compound & space group & system & experiment & theory & result \\
\hline
tetragonal tin monophosphide & - & - & - & r2SCAN, for its lowest face & surface energy γ 0.35 J/m2; workfunction ϕ 4.54 eV \\
NaGeNbO$_5$ & Cc, no. 9 & - & - & r2SCAN+rVV10 & bulk modulus K 86 GPa \\
CaPb$_2$SnTe$_4$ & R$\bar{3}$m, no. 166 & temperature: 900, bands: hse06, carriers: electrons, doping: 19 & - & AMSET without the carriers' screening of phonons (r2SCAN's bands fitted to HSE06's, with spin-orbit coupling) & AMSET-predicted Seebeck coefficient α at 900 K for 10¹⁹ cm⁻³ electron doping -223 μV K⁻¹; AMSET power factor at 900 K and optimal electron doping 4.7 μW/(cm K²); maximum n-type power factor along the best axis at 900 K (AMSET) 4.2 μW/(cm K²); AMSET peak σS² along the most favourable axis divided by σS² along the least favourable axis at equal n-type doping and 900 K 12.6; ZT at optimal n-type doping (T = 900 K, assumed κ$_L$) 0.23 \\
Sc$_4$As$_3$Te & P6$_3$/mmc, no. 194 & - & - & r²SCAN & net magnetization 0.0 μB per atom \\
copper tantalum telluride & I$\bar{4}$c2, no. 120 & - & - & r²SCAN & calculated band-gap energy 0.8 eV \\
manganic oxide & R$\bar{3}$, no. 148 & - & Mn2O3 (Ia-3): bulk modulus = 169.1 GPa (powder, synchrotron X-ray diffraction in a diamond anvil cell) & r2SCAN+U & bulk modulus K 177 GPa \\
Ta$_4$RuC$_4$ & I4/m, no. 87 & - & - & r²SCAN & calculated density 13.50 g/cm^3; cohesive energy (E$_{coh}$) 8.15 eV per atom; Fermi-level density of states 0.367 per eV per atom \\
Pb$_2$Pd$_3$O$_9$ & I23, no. 197 & - & - & r²SCAN & ΔH$_f$ -0.6 eV per atom \\
Ag$_2$AlBTe$_4$ & I$\bar{4}$, no. 82 & temperature: 900, bands: hse06, carriers: electrons, doping: 19 & - & strained cells' levels (r2SCAN, without spin-orbit coupling) & deformation potential Ξ of the conduction band 5.0 eV \\
mercury diiodate & P2$_1$/c, no. 14 & - & - & r2SCAN+rVV10 & calculated minimum vertical gap between the valence and conduction bands 3.33 eV \\
KAu2Tl & Pmma & - & - & r²SCAN & bulk modulus K 26 GPa \\
Sc$_2$TcRu & Fm$\bar{3}$m, no. 225 & - & - & r²SCAN & ΔH$_f$ -0.3 eV per atom \\
BaPbLuTaO$_6$(01$\bar{1}$2) surface & R3, no. 146 & - & - & r²SCAN & specific surface energy 1.1 J/m2 \\
Cu2CdP8 & P1 & - & - & r2SCAN+rVV10 & net magnetization 0.0 μB per atom \\
Ag$_3$Zn$_5$Al$_3$ & P3m1, no. 156 & - & - & r²SCAN & elastic shear modulus 34 GPa; E 92 GPa \\
VGe & Pnma, no. 62 & - & - & r²SCAN & largest local moment 1.51 Bohr magnetons; saturation magnetization 0.00 T; abs(P(E$_F$)) 0.00 %; energetic preference for ferromagnetism over the lowest-lying alternative ordering -64.1 meV per magnetic atom \\
ThIrPd$_2$ & P4/mmm, no. 123 & - & - & PBEsol & net magnetization 0.0 μB per atom \\
wurtzite manganous oxide & - & - & - & r2SCAN, for one domain at 0 K & absolute c-axis piezoelectric strain coefficient d$_{33}$ 16.4 pC/N \\
ZnWMoO6 & P42nm & - & - & HSE06 & calculated minimum vertical gap between the valence and conduction bands 2.20 eV \\
Tl$_4$CaTe$_3$(103) surface & I4/mcm, no. 140 & - & - & r2SCAN+rVV10 & specific surface energy 0.5 J/m2 \\
ZrNb$_4$ & C2/m, no. 12 & - & - & r²SCAN & calculated density 8.13 g/cm^3; energy relative to competing phases 65 meV atom⁻¹; cohesive energy (E$_{coh}$) 6.19 eV per atom; Fermi-level density of states 1.51 per eV per atom \\
LiCrGe$_2$O$_6$ & R$\bar{3}$, no. 148 & - & - & r2SCAN+U & bulk modulus K 86 GPa \\
Cs$_2$CdGeTe$_4$ & C2, no. 5 & - & - & DD-r2SCANH with spin-orbit coupling & E$_g$^dir − E$_g$ (DD-r2SCANH) 0.20 eV \\
Zr$_3$GeC & Cmcm, no. 63 & - & - & r²SCAN & net magnetization 0.0 μB per atom \\